Calculated properties

| Crystal | Symmetry | Theory | Cell volume per atom [Å³/atom] | observed |
|---|---|---|---|---|
| SrMg2Sb2 | P-3m1 | r²SCAN | 30.4 | volume = 29.96 Å³/atom (diffraction) |